First-principles data

crystal; symmetry; method; V/N [Å³/atom]; expt.
Cu3Co4O7; #156; r2SCAN+U; 10; -
niobium oxyphosphate (NbO(PO4)); #9; DFT-r2SCAN; 13; NbO(PO4) (P4/n): volume 11.97 Å³/atom (diffraction)
Li2Lu3HfTa2O11N; #1; DFT-r2SCAN; 13; -
YNbF6; #44; DFT-r2SCAN; 15; -
TaPtTe3; P21/m; r2SCAN+rVV10; 26; -
Cu15CoFe2Sc18O39; #189; r2SCAN+U; 12; -
NiIrCl5; C2/m; r2SCAN+U+rVV10; 21; -
GeMo2O7; #4; r2SCAN+rVV10; 11; -
Pd5Te4; #5; r2SCAN+rVV10; 23; -
CrTi3N4; #221; DFT-r2SCAN; 9; -
Fe4CN3; #215; DFT-r2SCAN; 11; -
GeSi2O2; #136; DFT-r2SCAN; 18; -